{"formula": "BeSiAsP(101) slab", "sg": "I2₁2₁2₁, orthorhombic", "xc": "r2SCAN+rVV10", "surface energy [J/m^2]": 1.31}
{"formula": "Ag2HgSiTe3Se", "sg": "Cm", "case": "(010) surface", "xc": "r2SCAN", "remark": "on (010), next to Ag and Te", "activation barrier Ea for dissociative adsorption of H₂(g) calculated with the r2SCAN functional [eV]": 1.027, "r2SCAN dissociative adsorption energy of H₂ (adjacent fragments) [eV]": 0.61, "H₂ dissociation TS energy (r2SCAN) [eV]": 1.03}
{"formula": "ZrSi₂O₆", "sg": "C2/c, monoclinic", "case": "magnesium at an interstitial site (Mgᵢ)", "xc": "r2SCAN, against HSE06's band edges", "deepest defect energy level (above the VBM or below the CBM, whichever is closer) [eV]": 2.39}
{"formula": "Li3UO4", "sg": "I4/mmm", "xc": "HSE06", "computed band-gap energy [eV]": 3.66}
{"formula": "ThBaN₂", "sg": "P6₃/mmc, hexagonal", "xc": "r2SCAN", "optical dielectric constant calculated with r2SCAN": 7.93}
{"formula": "beta-GaS", "sg": "P63/mmc", "xc": "an optimally tuned hybrid (PBE-based)", "tuned short-range Fock exchange fraction α [%]": 28.0, "spread of the Wannier function used for tuning [Å²]": 2.27}
{"formula": "BiLuSrBaO₆", "sg": "P2₁, monoclinic", "xc": "r2SCAN", "total magnetic moment per atom [μB per atom]": 0.00}
{"formula": "Nb2Co3Ge", "sg": "P63/mmc", "case": "(10-12) surface", "xc": "r2SCAN", "surface energy [J/m^2]": 2.47}
{"formula": "YSb₃Te₆", "sg": "R3̄m, rhombohedral", "xc": "r2SCAN+rVV10", "ΔEf [eV atom⁻¹]": -0.50}
{"formula": "raspite (PbWO4)", "sg": "P21/c", "xc": "r2SCAN", "volume [Å3/atom]": 15.2, "lab value": "volume 14.89 Å³/atom (diffraction)"}
{"formula": "K₂BrCl(101̄7) slab", "sg": "R3̄m, rhombohedral", "xc": "r2SCAN+rVV10", "surface energy [J/m^2]": 0.30}
{"formula": "NiCoZr", "sg": "Imma, orthorhombic", "xc": "r2SCAN", "ΔEf [eV atom⁻¹]": -0.29}
{"formula": "RuGaO₄", "sg": "P2₁/c, monoclinic", "xc": "r2SCAN", "density [g/cc]": 6.29, "energy above the convex hull of competing phases [meV per atom]": 5, "cohesive energy (E_coh) [eV atom⁻¹]": 4.88}
{"formula": "tetradymite Bi₂Te₂S", "xc": "rev-vdW-DF2", "volume [Å3/atom]": 31.8, "lab value": "volume 32.29 Å³/atom (diffraction)"}
{"formula": "SrGdRh4", "sg": "F-43m", "xc": "r2SCAN", "remark": "the magnetic order is undecided", "largest local moment [μB]": 7.08, "net magnetization [T]": 0.74, "absolute spin polarisation at the Fermi level [%]": 19, "E(lowest non-FM order) − E(FM) [meV per magnetic atom]": 3}
{"formula": "K3Ta(O2)4", "sg": "I-42m", "xc": "r2SCAN+rVV10", "shear modulus μ [GPa]": 21, "Young's modulus E [GPa]": 54}
{"formula": "Hf₈C₃N₄", "sg": "C2/m, monoclinic", "xc": "r2SCAN", "density [g/cc]": 13.22, "energy above the convex hull of competing phases [meV per atom]": 23, "cohesive energy (E_coh) [eV atom⁻¹]": 7.75, "N(EF) [per eV per atom]": 0.18}
{"formula": "Ga₃Ti₂Zr₃(101̄2) slab", "sg": "P6₃/mcm, hexagonal", "xc": "r2SCAN+rVV10", "surface energy [J/m^2]": 2.13}
{"formula": "zinc blende GeC", "sg": "F4̄3m, cubic", "xc": "HSE06", "computed band-gap energy [eV]": 2.39}
{"formula": "Zn₂GeAs₄", "sg": "Pnma, orthorhombic", "xc": "r2SCAN", "ΔEf [eV atom⁻¹]": -0.17}
{"formula": "CrAsO4", "sg": "I41md", "xc": "r2SCAN+U", "largest local moment [μB]": 2.36, "E(lowest non-FM order) − E(FM) [meV per magnetic atom]": -13}
{"formula": "Lu2Ni2In", "sg": "Cmmm", "case": "(010) surface", "xc": "learned potential, on a structure that it relaxed and DFT didn't", "CO adsorption energy from a machine learning potential (structure relaxed with that potential, not DFT) [eV]": -1.70}
{"formula": "TaInSe₂", "sg": "P6̄m2, hexagonal", "xc": "r2SCAN+rVV10", "bulk modulus B0 [GPa]": 54}
{"formula": "ZnCsBr₃", "sg": "C2/c, monoclinic", "xc": "r2SCAN+rVV10", "density [g/cc]": 4.32, "energy above the convex hull of competing phases [meV per atom]": 33, "cohesive energy (E_coh) [eV atom⁻¹]": 2.83}
{"formula": "LiSrAlF6", "sg": "P-31c", "xc": "r2SCAN+rVV10", "shear modulus μ [GPa]": 32, "Young's modulus E [GPa]": 84, "lab value": "Young's modulus 109 GPa (trigonal, 300 K)"}
{"formula": "ZnMg₃S₄", "sg": "Pmn2₁, orthorhombic", "xc": "DD-RSH-CAM with spin-orbit coupling", "computed band-gap energy [eV]": 5.25}
{"formula": "CoLa₂C", "sg": "Immm, orthorhombic", "xc": "r2SCAN+rVV10", "interlayer slip barrier per unit area [meV Å⁻²]": 6.73, "sliding barrier ΔE_slide (larger value if there are two inequivalent gaps) [meV Å⁻²]": 6.73}
{"formula": "double perovskite WMgBa₂O₆(110) slab", "xc": "PBEsol", "surface energy [J/m^2]": 1.09}
{"formula": "BeCu₂SiTe₄", "sg": "I4̄, tetragonal", "xc": "HSE06", "computed band-gap energy [eV]": 1.46}
{"formula": "NiMgSi₂O₆", "sg": "C2/c, monoclinic", "xc": "r2SCAN+U", "ΔEf [eV atom⁻¹]": -2.75}
{"formula": "Te₂O₅", "sg": "P2₁, monoclinic", "xc": "r2SCAN", "total magnetic moment per atom [μB per atom]": 0.00}
{"formula": "Zn₃Pd₄Y₂(150) slab", "sg": "Cmce, orthorhombic", "xc": "r2SCAN", "surface energy [J/m^2]": 1.35}